First-principles data

According to PBE0, YCrO3 (Pnma) (remark: not the ground state) has a largest spin moment on one atom of 2.454 μB. In the lab, YCrO3 (Pnma) shows an ordered moment of 2.45 μB (for Cr, at 12 K, by neutron diffraction, on a powder). According to hybrid DFT (HSE06), TaMo3S5Se3 (P3m1) (+1% biaxial strain in the (0001) plane) (remark: doubtful) has a largest spin moment on one atom of 0.024 μB. At the LAK level, BaNiF4 (Cmc21) shows a largest spin moment on one atom of 1.785 μB. Experimentally, it has an ordered moment of 1.96 μB (orthorhombic, for Ni, 4.2 K). At the PBE+U level, LiFeHf2O6 (R3) shows a largest spin moment on one atom of 4.296 μB. According to DFT-LDA, Cr2S3 (R-3) has a largest spin moment on one atom of 2.036 μB. As measured, it has an ordered moment of 1.72 μB (β, for Cr, 4.2 K, Cr I site). According to DFT (PBEsol), K3Re2OBr10 (I4/mmm) (-1% uniaxial strain along [001]) has a largest spin moment on one atom of 1.101 μB, an energy relative to the unstrained cell of 0.096 meV/atom and a uniaxial stress, positive in tension of -0.144 GPa. According to DFT (PBEsol), CuCrO2 (C2/m) (+1% biaxial strain in the (001) plane, other dimensions held) has a largest spin moment on one atom of 2.689 μB, an energy relative to the unstrained cell of 1.545 meV/atom and a mean in-plane stress, positive in tension of 2.793 GPa. In experiments on unstrained CuCrO2 (R-3m), the ordered moment is 2.8 μB (single crystal, for Cr, 5 K, neutron diffraction). According to DFT (r2SCAN), MgLaTiO4 (I4mm) has a largest spin moment on one atom of 0.940 μB. According to DFT (PBEsol), TiSi2 (Fm-3m) (remark: doubtful) has a largest spin moment on one atom of 0.143 μB. At the PBE+U level, GdFeO3 (Pnma) shows a largest spin moment on one atom of 6.840 μB. According to DFT (r2SCAN), CdFeSSe (Cm) has a largest spin moment on one atom of 3.282 μB. At the PBE+U level, BaMn3Co4O12 (Im-3) shows a largest spin moment on one atom of 3.950 μB. According to DFT (PBE), ScCrSi3 (Cmmm) has a largest spin moment on one atom of 1.080 μB. At the PBE+U level, RbFeSe2O8 (P321) shows a largest spin moment on one atom of 4.340 μB. According to PBE+U, Ba4Mg3CoF16 (Cm) has a largest spin moment on one atom of 2.800 μB. At the DFT-LDA level, NiF2 (R-3m) (at 3 GPa) shows a largest spin moment on one atom of 1.626 μB. Measurements on NiF2 (tetragonal, P42/mnm) at ambient pressure find an ordered moment of 2 μB (for Ni, 23 K).